Calculated properties

revTPSS run on Bi₂SrO₆ (#162) finished: unit-cell parameter a = 5.595 Å, cell parameter along the c axis = 5.426 Å [measured: a = 5.541, c = 5.34 Å (diffraction)]
r2SCAN+D4 run on Ba2ZnSi2O7 (C2/c) finished: unit-cell parameter a = 8.417 Å, b lattice parameter = 10.703 Å, cell parameter along the c axis = 8.428 Å, lattice angle β = 111.20 °
GGA-PBEsol run on fcc cesium finished: unit-cell parameter a = 7.584 Å
HSE06+D3 run on rock-salt NaCl (Fm-3m) finished: unit-cell parameter a = 5.518 Å [measured: a = 5.64 Å (cubic)]
LAK run on Cu3Au-type Rh₃Hf finished: unit-cell parameter a = 3.974 Å [measured: a = 3.911 Å (diffraction)]
BLYP run on β-sodium disulfide (#194) finished: unit-cell parameter a = 4.557 Å, cell parameter along the c axis = 10.551 Å [measured: a = 4.494, c = 10.228 Å (β, Li2O2 type, X-ray diffraction)]
vdW-DF3-opt2 run on luberoite (Pt₅Se₄) finished: unit-cell parameter a = 6.638 Å, b lattice parameter = 4.649 Å, cell parameter along the c axis = 11.220 Å, lattice angle β = 101.41 ° [measured: a = 6.577, b = 4.61, c = 11.122 Å (X-ray diffraction, on the paper's own axes)]
revTPSS run on hexagonal InGaO3 (P63/mmc) finished: unit-cell parameter a = 3.346 Å, cell parameter along the c axis = 12.082 Å [measured: a = 3.31, c = 12.039 Å (database record of J. Inorg. Nucl. Chem. 30)]
revPBE+D3 run on ThCr2Si2-type BaPd2As2 (I4/mmm) finished: unit-cell parameter a = 4.438 Å, cell parameter along the c axis = 10.295 Å [measured: a = 4.489, c = 10.322 Å (ThCr2Si2-type tetragonal, single crystal, 300 K, powder X-ray diffraction)]
optB86b-vdW run on SmCsGeSe₄ (#19) finished: unit-cell parameter a = 6.704 Å, b lattice parameter = 7.085 Å, cell parameter along the c axis = 18.276 Å [measured: a = 6.707, b = 7.067, c = 18.334 Å (298 K, diffraction, on the paper's own axes)]
HSE06 run on CdSb (cadmium antimonide) (#61) finished: unit-cell parameter a = 6.510 Å, b lattice parameter = 8.349 Å, cell parameter along the c axis = 8.659 Å [measured: a = 6.47 Å (300 K, on the paper's own axes)]
r²SCAN run on chalcopyrite copper aluminum ditelluride finished: unit-cell parameter a = 6.042 Å, cell parameter along the c axis = 12.011 Å [measured: a = 5.976, c = 11.8 Å (chalcopyrite, 298 K)]
r²SCAN run on kagome-staircase nickel orthovanadate finished: unit-cell parameter a = 5.880 Å, cell parameter along the c axis = 8.203 Å [measured: a = 5.928, b = 11.384, c = 8.241 Å (orthorhombic kagome staircase, 300 K, Cmca setting, powder XRD, on the paper's own axes)]
r2SCANh run on Rh₂Gd (#227) finished: unit-cell parameter a = 7.509 Å [measured: a = 7.514 Å (MgCu2 type, Gd-rich sample)]
r²SCAN run on Hf₃Si₂ (#127) finished: unit-cell parameter a = 7.001 Å, cell parameter along the c axis = 3.658 Å [measured: a = 6.988, c = 3.675 Å (X-ray diffraction)]
GGA-PBE run on NaSb (#14) finished: unit-cell parameter a = 6.816 Å, b lattice parameter = 6.404 Å, cell parameter along the c axis = 12.569 Å, lattice angle β = 117.30 ° [measured: a = 6.8, b = 6.34, c = 12.48 Å (experimental cell quoted from Crystal Structures 1, on the paper's own axes)]